| Formula | Space group | System | lab value | Theory | Remark | Result |
|---|---|---|---|---|---|---|
| hexagonal Mg4IrPtIn2 | No. 187 | - | - | SCAN+rVV10 | - | cell volume per atom 18.8 Å^3/atom |
| Pb2CdSnSe4 | R-3m | - | - | rSCAN | - | calculated min. direct gap 0.484 eV |
| rhombohedral LiInS2 | No. 166 | - | LiInS2 (Pna21): highest zone-centre phonon = 400.4 cm⁻¹ (single crystal, polarized infrared reflectivity fit) | MACE-MPA-0+D3(BJ) (machine-learned potential) | without LO-TO splitting | top zone-centre optical mode 306 cm⁻¹ |
| KNaCd2Bi2 | P4mm | on the lattice of KNaMg2Bi2 | - | GGA-PBEsol | without LO-TO splitting | top zone-centre optical mode 134 cm⁻¹ |
| Li2CdSnTe4 | I-42m | - | - | PET-OMat-S (machine-learned potential) | - | single-crystal elastic constant C44 9.93 GPa; Hill-averaged Poisson ratio 0.350; speed of sound (longitudinal, polycrystalline) 2.776 km s⁻¹; transverse elastic wave velocity in the polycrystal 1.332 km s⁻¹; Debye characteristic temperature from elastic data 138.0 K |
| MgLiVO4 | Cmcm | at 10 GPa | MgLiVO4 (Cmcm) at ambient pressure: band gap = 3.43 eV (powder, UV-Vis diffuse reflectance) | vdW-DF2 | - | calculated min. direct gap 3.185 eV |
| tetragonal Nb4RuMo3 | No. 123 | - | - | N12 | - | cell volume per atom 16.2 Å^3/atom |
| trigonal CaPbSeO6 | No. 149 | - | - | DFT-LDA | - | single-crystal elastic constant C13 56.83 GPa; single-crystal elastic constant C33 118.0 GPa; single-crystal elastic constant C44 46.94 GPa; Hill-averaged Poisson ratio 0.292; speed of sound (longitudinal, polycrystalline) 5.374 km s⁻¹; transverse elastic wave velocity in the polycrystal 2.914 km s⁻¹ |